DFT results

Ga₆AlN₇ (C2/m), biaxial ε_∥ = +1%, (100) plane; PBE; cell length a 9.422 Å; cell parameter along the b axis 4.282 Å; cell length c 6.776 Å; crystal density 6.677 g/cm3; average nearest-neighbor distance 2.092 Å; smallest first-neighbour distance of gallium 2.095 Å
TiW₃O₈ (P2/m); rVV10; atomic volume 11.3 A^3/atom
Ba₂Si (dibarium silicide) (Fm-3m); SevenNet-l3i5 (machine-learned potential); bulk modulus K 24 GPa
InGa₂AlP₄ (Pm), uniaxial strain ε = -1% along [001]; HSE06@PBE; calculated E_gap 2.04 eV
BiIn₂SbTe₆ (R3m), biaxial ε_∥ = +1%, (001) plane; SevenNet-0+D3(BJ) (machine-learned potential); atomic volume 31.4 A^3/atom
Pb₂MgSeTe₂ (P3m1), pressurized to 3 GPa; PBEsol+D3; atomic volume 26.9 A^3/atom
AlN (F-43m); optB86b-vdW; atomic volume 10.6 A^3/atom [measured: AlN (P63mc): volume 10.43 Å³/atom (diffraction)]
NiPt (R-3m), uniaxial strain ε = +2.4% along [0001]; PBEsol; D(E) averaged from about 0.2 eV below to about 0.2 eV above E_F 1.497 states/eV per atom; average v_F 3.344 10⁵ m/s; degree of spin polarisation around E_F -67.90 %; maximum site-projected spin moment 0.790 μ_B; strain energy E_s 7.743 meV per atom; longitudinal stress in uniaxial tension (+) or compression (−) 7.734 GPa [measured: unstrained Ni0.5Pt0.5 (alloy, Fm-3m): ordered moment 0.28 μB (for Ni, magnetic diffuse neutron scattering)]
Y2Sc2InN5 (R3m); r2SCAN; harmonic mean of the directional hole effective masses 0.433 m₀
TiCrO₄ (Pmn2₁); PBE; D(E) averaged from about 0.4 eV below to about 0.4 eV above E_F 0.188 states/eV per atom; degree of spin polarisation around E_F 100 %; maximum site-projected spin moment 2.235 μ_B
NbWSe₄ (P-6m2), biaxial ε_∥ = -2.4%, (0001) plane; GFN1-xTB (tight binding); calculated E_gap 0.00 eV
ordered Zr₀.₅Ti₀.₅N (P-6m2), biaxial ε_∥ = -0.75%, (0001) plane; PBEsol; (0001) out-of-plane strain 0.358 %
MoSeS (molybdenum sulfoselenide) (C2/m), biaxial ε_∥ = +1%, (100) plane; SevenNet-0+D3(BJ) (machine-learned potential); atomic volume 19.1 A^3/atom
alpha-tellurium(IV) oxide, biaxial ε_∥ = +3%, (100) plane; PBEsol; harmonic mean of the directional hole effective masses 2.442 m₀; strain energy E_s 5.149 meV per atom; mean in-plane normal stress in the tension-positive convention 1.957 GPa
Bi₂VSbO₈ (I-4), at the lattice parameters of Bi₂VAsO₈; PBEsol; calculated direct gap E_g,dir 2.099 eV
Y₆NiI₁₀ (P-1); PET-OMat-S (machine-learned potential); atomic volume 38.5 A^3/atom [measured: volume 36.06 Å³/atom (293 K, diffraction)]